Calculated properties

formula; symmetry; case; method; theoretical E_gap [eV]; experiment
AlPS2Te2; P1; -; DD-RSH-CAM; 1.82; -
löllingite-type ruthenium diarsenide; -; +3% axial strain along [001] at fixed cross-section; TASK; 0.59; unstrained RuAs2 (Pnnm): band gap 0.69 eV (powder, temperature-dependent resistivity)